Formula	Space group	System	Functional	Remark	Result	experiment
Co5Mn3	Im-3m, No. 229	-	PET-OMat-S (machine-learned potential)	-	bulk modulus B0 154 GPa	-
NiCuCo2	Cmmm, No. 65	-	DFT (PBEsol)	-	mean atomic volume 10.6 Å3/atom	-
HfZr3Se8	P1	-	HSE06 hybrid DFT	-	calculated energy gap 0.92 eV	-
ReSrH9	P6_3/mmc, No. 194	-	DFT (PBE)	-	elastic modulus C13 23.02 GPa; elastic modulus C33 83.61 GPa; elastic modulus C44 15.58 GPa	-
ReSnS4	P3m1, No. 156	-	rev-vdW-DF2	-	mean atomic volume 20.5 Å3/atom	-
CoZrH3	Cmcm	spins alternating (001) planes	rev-vdW-DF2	-	calculated energy gap 0.00 eV	-
Sb2Te3	-	sheet, +1% uniaxial strain in its plane, at right angles to a shortest lattice vector	DFT (PBE)	-	E_vac − E_CBM 3.90 eV	-
ordered Mg0.5Zn0.5O	R-3m, No. 166	(0001) plane strained biaxially by +2%, remaining dimensions unchanged	CHGNet 0.3.0 (machine-learned potential)	-	elastic strain energy 8.784 meV atom⁻¹; mean in-plane stress σ∥ (positive = tensile) 6.756 GPa	-
Si3H	-	sheet, +1% equibiaxial in-plane strain	r2SCAN meta-GGA	-	ionisation energy 4.86 eV	-
Pb2ScSbO6	Fm-3m, No. 225	-	HSE06 hybrid DFT	-	calculated energy gap 3.89 eV	-
GaTaF5	Immm, No. 71	-	PET-MAD-S 1.6 (machine-learned potential)	doubtful: it includes the strain energy of another functional's geometry	E_f -2.36 eV per atom	-
ordered Sn0.75Ge0.25O	P2_1, No. 4	-2% equibiaxial strain in (010)	rev-vdW-DF2	-	a-axis length 3.786 Å; b-axis length 11.81 Å; cell parameter along the c axis 6.282 Å; crystal density 5.825 g/cm^3; average distance from each atom to its closest neighbor 2.043 Å; smallest first-neighbour distance of germanium 1.930 Å	-
BiTeF	P6_3mc, No. 186	-	PET-MAD-S 1.6+D3(BJ) (machine-learned potential)	-	elastic modulus C44 3.15 GPa; VRH Poisson's ratio 0.352	-
beta-Sn	I41/amd	-1.6% uniaxial strain along [110]	GFN1-xTB (tight binding)	-	mean atomic volume 22.1 Å3/atom	unstrained Sn (I41/amd): volume = 27.05 Å³/atom (diffraction)
Mn4Ni3MgO12	Im-3, No. 204	-	PBE+U	-	a-axis length 7.283 Å	-
Mo2W3Ta	Cm, No. 8	uniaxially strained by -2% along [010]	CHGNet 0.3.0 (machine-learned potential)	-	mean atomic volume 16.3 Å3/atom	-
MnFeBr4	-	sheet, +1% uniaxial strain in its plane, at right angles to a shortest lattice vector	RPBE	doubtful: it includes the strain energy of another functional's geometry	elastic strain energy -3.377 meV atom⁻¹	-
Pd3Bi2AlI2	I-4m2	-	PBE+D3(BJ)	-	density of states within about 0.2 eV of the Fermi energy 0.386 states/eV per atom	-
SnLiKN2	P-4m2, No. 115	-1% equibiaxial strain in (100)	r2SCAN meta-GGA	-	mean atomic volume 16.9 Å3/atom	-
HfTaNbN3	Imm2	at 4 GPa	DFT (PBEsol)	-	a-axis length 3.094 Å; b-axis length 4.381 Å; cell parameter along the c axis 9.445 Å; crystal density 12.82 g/cm^3; average distance from each atom to its closest neighbor 2.175 Å; smallest first-neighbour distance of hafnium 2.161 Å	-
PbZrO3	P4mm	-	r2SCAN+rVV10	-	electron band mass 0.33 m0	-
Ir4GeSi3	R3	on the lattice of Co4GeSi3	DFT (PBE)	-	calculated energy gap 0.00 eV	-
cubic barium stannate	Pm-3m, No. 221	-	DFT (PBE)	-	mean atomic volume 14.7 Å3/atom	volume = 13.87 Å³/atom (diffraction)
ZrCu	Cm, No. 8	uniaxially strained by +1.6% along [100]	DFT (PBEsol)	-	density of states within about 0.2 eV of the Fermi energy 0.988 states/eV per atom; elastic strain energy 0.880 meV atom⁻¹; uniaxial stress (tension positive) 1.093 GPa	-